DFT results

Crystal & Space group & System & Functional & Result & experiment \\
\hline
K$_{2}$Cu$_{2}$ZrS$_{4}$ & P4$_{2}$/mcm, no. 132 & - & PBE & density 3.28 g/cm³; cohesive energy 4.09 eV/atom & - \\
Eu2HfO4Cl2 & I4/mmm & - & r2SCAN & calculated least direct gap 0.22 eV & - \\
Ca2MnCl6 & C2/m & - & r2SCAN+U & volume 35.1 Å³/atom & - \\
SiP$_{2}$O$_{7}$ (silicon diphosphate) & R-3, no. 148 & - & GW (G0W0@r2SCAN) & calculated band gap 10.02 eV & - \\
LiNi$_{2}$Al & I4/mmm, no. 139 & - & r2SCAN & calculated band gap 0.00 eV & - \\
Ni$_{2}$(AsO$_{4}$)F & I4$_{1}$/amd, no. 141 & - & PBE+U & energy of formation -1.62 eV/atom & - \\
Ag$_{3}$AsSe$_{3}$ & R3c, no. 161 & - & G0W0@r2SCAN & least direct gap by G0W0 from r2SCAN 1.88 eV; excess of the least direct gap over the band gap by G0W0 from r2SCAN 0.46 eV & - \\
K$_{2}$LiTlCl$_{6}$ & Fm-3m, no. 225 & gap: HSE06, wavelength: 589, thickness: 500 & an independent-particle absorption spectrum (r2SCAN+rVV10, shifted to HSE06's gap) & calculated height of the onset of absorption above the band gap 0.48 eV; spread of the onset of absorption between polarisations 0.00 eV; absorption coefficient at 589 nm 0.00 per μm; limiting solar efficiency of a film 500 nm thick 1.4 %; refractive index at 589 nm 1.83; birefringence at 589 nm 0.000 & - \\
ordered Cs$_{0.5}$Rb$_{0.5}$PaSe$_{3}$ & Fm-3m, no. 225 & - & r2SCANh & volume 33.1 Å³/atom & - \\
PtS & P42/mmc & - & r2SCAN+rVV10 & energy of formation -0.52 eV/atom & formation enthalpy -81.6 kJ/mol (cooperite) \\
Lu$_{4}$Bi$_{2}$O$_{9}$ & C2/m, no. 12 & - & r2SCAN & energy of formation -2.94 eV/atom & - \\
MoCl$_{3}$ (molybdenum(III) chloride) & Pm-3m, no. 221 & - & r2SCAN+rVV10 & density 2.94 g/cm³; energy above competing phases 281 meV/atom; cohesive energy 3.47 eV/atom & MoCl3 (phase not stated): density 3.714 g/cm³ (298 K) \\
AgCoP$_{2}$Se$_{6}$ & P-31c, no. 163 & - & r2SCAN+rVV10 & density 5.15 g/cm³; energy above competing phases 31 meV/atom; cohesive energy 3.33 eV/atom & - \\
Li$_{2}$CoZrO$_{4}$ & I-4m2, no. 119 & - & r2SCAN+U & density 4.84 g/cm³; energy above competing phases 11 meV/atom & - \\
TmMgAg2Zn2 & C2221 & - & r2SCAN & volume 18.3 Å³/atom & - \\
BaGa$_{2}$Ge$_{2}$O$_{8}$ & P2$_{1}$/c, no. 14 & - & r2SCAN+rVV10 & volume 15.5 Å³/atom & volume 15.61 Å³/atom (diffraction) \\
TlSnSbO$_{6}$ & P-42$_{1}$m, no. 113 & - & r2SCAN+rVV10 & bulk modulus 188 GPa & - \\
ordered LaGa$_{0.5}$Al$_{0.5}$O$_{3}$ & R-3, no. 148 & - & HSE06 & calculated band gap 5.76 eV & - \\
Eu3(PO4)2 & P-3m1 & - & r2SCAN+U, with Eu²⁺ and U = 5 eV & band gap with the 4f electrons by r2SCAN+U 3.22 eV & - \\
Ba2HgSn & Fm-3m & - & HSE06 & calculated least direct gap 0.48 eV & - \\
Cu2BeZn & Fm-3m & - & r2SCAN & energy of formation -0.05 eV/atom & - \\
CaH(BH$_{4}$) & Pmn2$_{1}$, no. 31 & hydrogen-site vacancy & the study of a defect (r2SCAN, against HSE06's band edges) & defect's formation energy in mid-gap, under the growth that favours it 1.42 eV & - \\
CsFeSiO$_{4}$ & F-43m, no. 216 & - & PBE & largest atomic moment 3.59 μB; magnetisation 0.00 T; lead of parallel spins over the best other order -43 meV per magnetic atom & - \\
Rb$_{4}$C$_{12}$(CO$_{3}$) & Pm, no. 6 & - & r2SCAN+rVV10 & energy of formation -0.57 eV/atom & - \\
GdAgGe & P63mc & - & r2SCAN & net moment 0.00 μB/atom & - \\
NaNi$_{12}$B$_{6}$ & R-3m, no. 166 & - & r2SCAN & volume 9.9 Å³/atom & - \\
V$_{2}$P (divanadium phosphide) & P-62m, no. 189 & - & r2SCAN & shear modulus 108 GPa; Young's modulus 279 GPa & - \\
LuFeNi$_{4}$ & F-43m, no. 216 & - & r2SCAN & net moment 0.76 μB/atom & - \\
K$_{6}$AsI$_{3}$ & P2$_{1}$/c, no. 14 & - & PBE & net moment 0.00 μB/atom & - \\
Mn2FeSi & Cmcm & - & r2SCAN & volume 12.1 Å³/atom & - \\
ordered Cs$_{0.5}$Li$_{1.5}$S & C2/m, no. 12 & - & r2SCAN & bulk modulus 25 GPa & - \\
Ti$_{5}$CuAs$_{3}$ & P6$_{3}$/mcm, no. 193 & - & PBE & density 6.39 g/cm³; energy above competing phases 41 meV/atom; cohesive energy 5.07 eV/atom; states at Fermi level 0.56 per eV per atom & - \\